Simulation summary

## F1 Nb1 O3 Rb2 (100) (I4mm), 6.0-Å-thick slab
r2SCAN+D3(BJ) results
ionization energy: 4.15 eV

## Al4 Cu3 Pt2 (P2/m), Cu-site Co (Co_Cu) (next to 5 Al, 2 Cu and 3 Pt), 1 out of 12
MACE-MPA-0 (machine-learned potential) results
substitutional energy: -0.19 eV

## Y10Sn3Te3 (P-62m)
r2SCAN results
density of states N(E) averaged over approximately E_F ± 0.4 eV: 0.708 states/eV per atom

## InAl5As5Sb (Pm), Si substituting for As (site 2 of 5), 1 in 20
HSE06 results
calculated largest energy gap near the Fermi level: 1.081 eV
calculated HOMO-LUMO energy gap ΔE_HL: 0.000 eV

## ordered Ge2.5Si4.5C (Pm), neutral antisite Si on the Ge sublattice (Si_Ge) (next to 2 Ge and 2 Si), 32-atom supercell, referenced to the pure elements
MACE-MPA-0 (machine-learned potential) results
formation energy: -0.11 eV

## BeZnGe2As4 (I-4)
HSE06 results
calculated energy band gap: 1.29 eV

## As5 Ga4 In2 P1 (P3m1), neutral antisite As on the Ga sublattice (As_Ga) (site 3 of 4), 36-atom supercell
PBEsol results
remark: doubtful
M_tot per cell: 0.222 μ_B
highest spin magnetic moment among all atomic sites: 0.025 μ_B

## La8P3NTe4 (R-3m), neutral La vacancy (next to 3 P and 3 Te), 32-atom cell
r2SCAN results
average outward displacement of the defect's nearest neighbors: 0.001 angstrom
maximum host-atom displacement: 0.148 angstrom

## Ag2 Ba3 Cu1 In3 Mg6 (Fmm2)
r2SCAN results
remark: doubtful: it includes the strain energy of another functional's geometry
formation energy from the elements: -0.25 eV atom⁻¹

## MgNiN (P4/mmm), (110) surface, 13.2 Å film
PBEsol results
specific surface energy: 0.86 J/m²

## La4 N1 P2 Sb1 (Cmcm)
PBEsol results
volume per atom: 27.6 Å³ per atom

## Li1 Mn2 Se6 Zr1 (P-3m1), neutral native Zr interstitial (Zr_i), 30-atom supercell
PBEsol results
density of states N(E) averaged over approximately E_F ± 0.4 eV: 0.461 states/eV per atom
spin polarization near the Fermi level: 36.76 %
M_tot per cell: 23.74 μ_B
highest spin magnetic moment among all atomic sites: 4.270 μ_B

## Bi1 Pd4 Pt4 (110) (I4/mmm), 12.0-Å-thick slab
MS-PBEl results
density of states N(E) averaged over approximately E_F ± 0.2 eV: 1.122 states/eV per atom

## Al2 B2 Fe3 (100) (Cmmm), 4.3-Å-thick slab
r2SCAN results
remark: doubtful
specific surface energy: 2.71 J/m²

## HfGeO4 (C2/c), Ta substituting for Hf, 1 in 4
DD-PBE0 results
calculated largest energy gap near the Fermi level: 3.662 eV
calculated HOMO-LUMO energy gap ΔE_HL: 2.523 eV
M_tot per cell: 1 μ_B
highest spin magnetic moment among all atomic sites: 0.765 μ_B

## dicobalt boride (I4/mcm)
r2SCAN results
density of states N(E) averaged over approximately E_F ± 0.2 eV: 0.535 states/eV per atom
spin polarization near the Fermi level: -56.96 %
highest spin magnetic moment among all atomic sites: 1.378 μ_B
experiment: ordered moment 0.8 μB (tetragonal CuAl2-type, for Co)

## MoSn2O6 (P42/mnm), (001) surface, 14.6 Å film
r2SCAN results
workfunction: 4.34 eV

## Ge1 Si2 Ti5 (Fmmm), neutral N at an interstitial site (N_i), 32-atom supercell
HSE06 results
density of states N(E) averaged over approximately E_F ± 0.4 eV: 0.634 states/eV per atom

## SrCaY4S8 (R3m), neutral Y vacancy (4-fold site), 28-atom cell
r2SCAN results
remark: doubtful: the cells may differ in a second way, such as a distortion that only some of them made, so their differences needn't come from the stated change
M_tot per cell: 1 μ_B
highest spin magnetic moment among all atomic sites: 0.469 μ_B

## Cu1 Pd2 Ta1 (I4/mmm)
PBEsol results
density of states N(E) averaged over approximately E_F ± 0.2 eV: 0.504 states/eV per atom
average v_F: 2.810 10⁵ m/s
arithmetic mean of the Voigt and Reuss shear moduli: 80.90 GPa
VRH Young's modulus: 216.8 GPa
stiffness matrix element C11: 274.9 GPa
stiffness matrix element C12: 218.0 GPa

## InAl3As4 (Pmm2), Sn substituting for Al (site 2 of 2), 1 in 12
r2SCAN results
cell parameter a: 4.136 angstrom
lattice parameter b: 8.206 angstrom
lattice constant c: 5.807 angstrom
mean dopant–neighbour distance over the 4 closest atoms: 2.673 angstrom
volumetric strain based on volume per atom: 2.075 %

## K2 Li2 Sn1 Te4 (110) (Fmm2), 4.3-Å-thick slab
r2SCAN results
electron affinity χ: 3.61 eV

## Hg1 Te3 Zn2 (Pm), neutral Zn-site vacancy (V_Zn) (site 3 of 4), 24-atom supercell
r2SCAN+D3(BJ)-ATM+SOC results
calculated largest energy gap near the Fermi level: 0.745 eV
calculated HOMO-LUMO energy gap ΔE_HL: 0.000 eV

## As4 Hg2 Si1 Sn1 (I-4)
MACE-MPA-0+D3(BJ) (machine-learned potential) results
volume per atom: 26.1 Å³ per atom